Calculated properties

When wurtzite BP [P63mc] (+1.6% uniaxial strain along [11-20]) is calculated with CAM-B3LYP, the average volume per atom is 11.8 Å3/atom. Experiment gives unstrained BP (F-43m) a volume of 11.68 Å³/atom (diffraction). When Ti₂ZrGeO₈ [Pmmm] is calculated with PBEsol, the calculated band gap E_g is 1.30 eV. We ran LDA on ordered In₀.₅Al₀.₅P [P4̄m2] (at 0.5 gigapascals) and found that its calculated smallest valence-to-conduction band gap at the same k-point is 1.287 eV. Experimentally, In0.5Al0.5P (alloy, F-43m) has a smallest direct gap of 2.69 eV (film, 5 K). We ran MS-PBEl on zinc-blende MnTe and found that its average volume per atom is 32.9 Å3/atom. Measurements on MnTe (P63/mmc) find a volume of 25.08 Å³/atom (diffraction). When In3AlAs2Sb2 [Cmm2] is calculated with PBEsol (remark: without LO-TO splitting), the highest phonon wavenumber at q = 0 (without LO–TO splitting) is 307 1/cm. We ran PET-OMat-S (machine-learned potential) on SnCrMn₂ [F4̄3m] and found that its E_f is 0.19 eV per atom. We ran HSE06 on Cu₂Mg₂Ca₃As₄ [P3̄m1] and found that its lowest zone-center optical phonon frequency (negative if imaginary) is 61.84 1/cm. We ran r²SCAN on Al3PSb2 [I-4m2] (at 1.5 GPa) (remark: without LO-TO splitting) and found that its highest phonon wavenumber at q = 0 (without LO–TO splitting) is 397 1/cm. When YLa₂Mg [P4/mmm] is calculated with HSE06, the DOS within ~0.2 eV of E_F is 1.224 states/eV per atom and the ⟨v_F⟩ is 3.049 10⁵ m/s. When Ti₂HfN₂ [Immm] is calculated with PBEsol, the intrinsic resistivity at 300 K is 18.6 μΩ-cm. We ran SevenNet-0 (machine-learned potential) on TiLiCsF₆ [P312] and found that its average volume per atom is 17.9 Å3/atom. In experiments on TiLiCsF6 (Pbcn), the volume is 15.73 Å³/atom (295 K, diffraction). We ran TASK on GeSi₃C₃Sn [Cm] ((010) biaxial strain, ε = -0.5%) and found that its calculated band gap E_g is 0.32 eV.